Computed values

| Crystal | Symmetry | System | Functional | Remark | Result | experimental value |
|---|---|---|---|---|---|---|
| rock-salt ScAs | Fm-3m | - | r²SCAN | - | formation energy -1.6 eV/atom | formation enthalpy = -268 kJ/mol (298 K, thermochemical tables) |
| K6NaAuSe3 | P63mc | element: K | r2SCAN+rVV10, harmonic | - | root-mean-square displacement of K along one axis at 298 K by r2SCAN 0.174 Å | - |
| orthorhombic TiW₂B₄ | Immm | wavelength: 633, thickness: 10 | PBEsol, from the optical spectrum | - | plasma energy of the free electrons 5.92 eV | - |
| Ni2AlGe2 | P-3m1 | - | r²SCAN | - | density 6.94 g/cm³; energy above competing phases 151 meV/atom; cohesive energy 4.36 eV/atom; states at Fermi level 0.56 per eV per atom | - |
| rhombohedral Ba₂Rh₃Pd | R-3m | - | PBEsol | - | net magnetic moment 0.0 μB/atom | - |
| hexagonal KNbO₂ | P6₃/mmc | - | r²SCAN | or more | electron mass in the heaviest direction 50 mₑ | - |
| cubic Cs₂Au | Fm-3m | - | r2SCAN, from the optical spectrum | - | plasma energy of the free electrons 2.05 eV | - |
| LiScIrGe | F-43m | - | PBEsol | - | formation energy -0.7 eV/atom | - |